Computed values

LaYAl₂O₆ (space group Fm3̄m) by HSE06@PBE -> computed band gap 4.89 eV
KLaSn₂O₆ (space group P4/mmm), +1% strain applied along the [001] axis by PBE+D3 -> computed band gap 1.24 eV
Bi2ScIn3Sb2Te12, sheet, +1.5% biaxial strain in its plane by HSEsol -> computed band gap 0.46 eV
Cu₆AlPb (space group Pmm2) by optB88-vdW -> computed band gap 0.00 eV
K₂GeBr₆ (space group Fm3̄m) by HSE06@PBE -> computed band gap 1.54 eV
ordered Ga₀.₈Al₀.₂As (space group Cm), constrained to the Ga₄AlP₅ lattice by DFT (PBE) -> computed band gap 1.29 eV; vs experimental value: Ga0.8Al0.2As (alloy, F-43m): band gap 1.7 eV (film, host layers of quantum well solar cell)
ordered Ta₀.₅Nb₀.₅N (space group Amm2), +1% strain applied along the [100] axis by DFT (PBE) -> computed band gap 0.00 eV
ordered MgSe₀.₇₅S₀.₂₅ (space group P4̄3m) by PBEsol0 -> computed band gap 4.29 eV
ordered Hf₀.₅Zr₀.₅Se₂ (space group Pc) by PBE0@PBE -> computed band gap 1.79 eV
Cs3RbPt2Cl12 (space group P-4m2), +6.75% shear strain between [001] and [100] by hybrid DFT (HSE06) -> computed band gap 3.41 eV
Co5Cu (space group P-62m), +3.6% uniaxial strain along [1-100], other dimensions held by vdW-DF2 -> computed band gap 0.00 eV
Sc₂GaN₃ (space group P3̄m1) by GW (G0W0@PBE) -> computed band gap 1.81 eV
WN₂ (space group Fd3̄m), +1.5% strain applied along the [001] axis by DFT (PBEsol) -> computed band gap 0.66 eV
ordered Hf₀.₅Zr₀.₅O₂ (space group I4₁/a) by DFT (PBE) -> computed band gap 4.32 eV
Ba₂ZrTiO₆ (space group P4/mmm) by DFT-LDA -> computed band gap 1.83 eV; vs experimental value: Ba2ZrTiO6 (alloy, Pm-3m): band gap 3.3 eV (diffuse reflectance)
K2S3 (space group Cmc21), +1.5% biaxial strain in the (001) plane by HSE06@PBE -> computed band gap 2.32 eV
Pb2SnZr3O9 (space group P-3m1) by HSEsol -> computed band gap 3.18 eV
CsICl₂ (space group R3̄m) by DFT (PBE) -> computed band gap 1.98 eV
Pb3HfTi2O9 (space group Cmmm), at 4 GPa by HSEsol -> computed band gap 3.21 eV
PbFCl-type ZrOS, -3% strain applied along the [110] axis by PBE0 -> computed band gap 2.14 eV
WTaGeSi₃ (space group Cm) by rSCAN -> computed band gap 0.00 eV
CdTe by GW (G0W0@PBE) -> computed band gap 1.26 eV; vs experimental value: band gap 1.44 eV (cubic, direct)
GeTaCSn (space group P3m1) by DFT (r2SCAN) -> computed band gap 0.00 eV
diamond (C), biaxial ε∥ = -1.5%, (001) plane by hybrid DFT (HSE06) -> computed band gap 5.13 eV; vs experimental value: C (diamond, Fd-3m): band gap 5.47 eV (undoped)